{"compound": "Cd2PI", "space_group": "P3m1", "method": "DFT-r2SCAN", "orientationally averaged effective hole mass (harmonic average) [m_e]": 0.178}
{"compound": "CdGaCu", "space_group": "Pmmm", "system": "(001)-plane biaxial strain: -1.5%", "method": "PET-MAD-S 1.6 (machine-learned potential)", "energy difference ΔE with respect to the unstrained lattice [meV per atom]": 4.574, "mean in-plane normal stress in the tension-positive convention [GPa]": -2.797}
{"compound": "ZnCdO2", "space_group": "R3m", "method": "PET-OMat-S (machine-learned potential)", "mean atomic volume [Å³ per atom]": 14.6}
{"compound": "Sb2S3", "space_group": "R-3m", "method": "DFT (LDA)", "remark": "without LO-TO splitting", "maximum zone-center phonon frequency (no LO-TO splitting) [cm^-1]": 294}
{"compound": "ruthenia", "space_group": "Pa-3", "method": "PET-OMat-S (machine-learned potential)", "vL (polycrystal) [km s⁻¹]": 7.740, "transverse sound velocity vt of the polycrystalline aggregate [km s⁻¹]": 4.314, "elastic-constant Debye temperature TD [K]": 671.2, "measured": "RuO2 (P42/mnm): Debye temperature 650 K (calorimetric, heat capacity at 0.54-10 K)"}
{"compound": "ZnMgO2", "space_group": "Pmc21", "method": "PET-OMat-S+D3(BJ) (machine-learned potential)", "mean atomic volume [Å³ per atom]": 12.0}
{"compound": "L10 FeNi", "system": "uniaxially strained by +3% along [001], zero transverse strain", "method": "EAM (force field)", "energy difference ΔE with respect to the unstrained lattice [meV per atom]": 5.351, "longitudinal stress in uniaxial tension (+) or compression (−) [GPa]": 4.949}
{"compound": "ZrSnS4", "system": "sheet", "method": "WC", "valence band maximum below the vacuum level [eV]": 6.44}
{"compound": "In5Ga3", "space_group": "Pmmm", "system": "+6.75% shear strain between [001] and [010]", "method": "DFT-PBEsol", "remark": "doubtful", "electronic density of states near the Fermi level (within about 0.2 eV) [states/eV per atom]": 0.402, "energy difference ΔE with respect to the unstrained lattice [meV per atom]": 1.010}
{"compound": "magnesium metaphosphate", "space_group": "P42/mnm", "method": "HSEsol", "calculated smallest valence-to-conduction band gap at the same k-point [eV]": 4.559}
{"compound": "Ni3PdGe4", "space_group": "Pm", "system": "-0.8% uniaxial strain parallel to [100]", "method": "DFT-PBE", "electronic density of states near the Fermi level (within about 0.2 eV) [states/eV per atom]": 0.324, "energy difference ΔE with respect to the unstrained lattice [meV per atom]": 0.438, "longitudinal stress in uniaxial tension (+) or compression (−) [GPa]": -1.099}
{"compound": "cubic TaBiBa2O6", "system": "uniaxially strained by +2% along [001], zero transverse strain", "method": "HSE06@PBE", "calculated smallest valence-to-conduction band gap at the same k-point [eV]": 3.854, "measured": "TaBiBa2O6 (R-3): band gap 3.2 eV (film, 40 nm, optical absorption)"}
{"compound": "Ag2ClF", "space_group": "P4/mmm", "method": "SevenNet-l3i5 (machine-learned potential)", "compression modulus [GPa]": 46}
{"compound": "TiSiO4", "space_group": "P4122", "method": "DFT-r2SCAN", "remark": "doubtful", "orientationally averaged effective hole mass (harmonic average) [m_e]": 1.463}
{"compound": "In3GaSe3S", "system": "sheet, -1.5% biaxial strain in its plane", "method": "MS2", "remark": "doubtful", "conduction band minimum below the vacuum level [eV]": 4.21}
{"compound": "In3P2As", "space_group": "P3m1", "system": "(0001)-plane biaxial strain: +1.5%", "method": "DFT (LDA)", "mean atomic volume [Å³ per atom]": 26.1}
{"compound": "barium tritelluride", "space_group": "P-421m", "system": "+2.4% uniaxial strain parallel to [100]", "method": "DFT-PBEsol", "energy difference ΔE with respect to the unstrained lattice [meV per atom]": 1.649, "longitudinal stress in uniaxial tension (+) or compression (−) [GPa]": 0.652}
{"compound": "Al4Ba", "space_group": "I4/mmm", "system": "+0.75% uniaxial strain parallel to [001]", "method": "BLYP", "calculated band gap Eg [eV]": 0.00}
{"compound": "LaPtBi", "space_group": "F-43m", "system": "on the lattice of LuPtBi", "method": "DFT-PBE", "Hill-averaged shear modulus GH [GPa]": 45.47, "VRH Young's modulus [GPa]": 122.8, "elastic modulus C11 [GPa]": 218.8, "elastic modulus C12 [GPa]": 96.44, "elastic modulus C44 [GPa]": 37.23, "ν_VRH": 0.351}
{"compound": "SnAl3", "space_group": "I4/mmm", "method": "DFT-PBEsol", "theoretical density [g/cm^3]": 4.350, "average nearest-neighbour interatomic distance [Å]": 2.978, "lattice parameter along the a axis [Å]": 4.301, "lattice parameter c [Å]": 8.239, "average nearest-neighbor distance at the 12-coordinate Al site [Å]": 2.999}
{"compound": "In2PSb", "space_group": "R3m", "system": "strained +4.5% in shear between [1-100] and [11-20]", "method": "DFT-PBEsol", "energy difference ΔE with respect to the unstrained lattice [meV per atom]": 4.441, "shearing stress [GPa]": 1.107}
{"compound": "NiPtGeSi", "space_group": "Pmn21", "system": "+1.6% uniaxial strain parallel to [001]", "method": "DFT-PBEsol", "distance from Ge to its farthest first-shell neighbor [Å]": 2.813, "mean transverse strain ε_trans [%]": -0.520}
{"compound": "anhydrous magnesium chloride", "space_group": "P42/mnm", "system": "(001)-plane biaxial strain: +1%", "method": "DFT-PBE", "remark": "without LO-TO splitting", "maximum zone-center phonon frequency (no LO-TO splitting) [cm^-1]": 312}
{"compound": "RuTiCN", "space_group": "P3m1", "method": "DFT-PBEsol", "mean atomic volume [Å³ per atom]": 9.7}